We ran SCAN on Ti2InC (space group P63/mmc) and found that its B0 is 142 GPa. In experiments on it, the bulk modulus is 148 GPa (211 MAX phase, hexagonal, powder, 300 K, high-pressure synchrotron XRD in DAC).

We ran r²SCAN+rVV10 on AuCl3 (space group P21/c) and found that its cell volume per atom is 26 Å³ per atom. Experimentally, it has a volume of 26.81 Å³/atom (diffraction).

When monoclinic Bi7 F11 O5 (space group C2) is calculated with revPBE+D3, the enthalpy of formation is -2.0 eV/atom.

We ran B3LYP on Ga1 Sb1 and found that its shear modulus (isotropic average) is 33.1 GPa, its tensile modulus (isotropic) is 79.6 GPa, its isotropic Poisson ratio ν is 0.201, its elastic stiffness constant C11 is 76.5 GPa, its elastic stiffness constant C12 is 28.3 GPa and its elastic stiffness constant C13 is 28.3 GPa. As measured, it has a shear modulus of 34.2 GPa (isotropic average of measured elastic constants), a Young's modulus of 76 GPa (cubic, 298 K), a Poisson's ratio of 0.3 (sphalerite), a C11 of 88.4 GPa (cubic, single crystal) and a C12 of 40.26 GPa (zincblende, 298 K).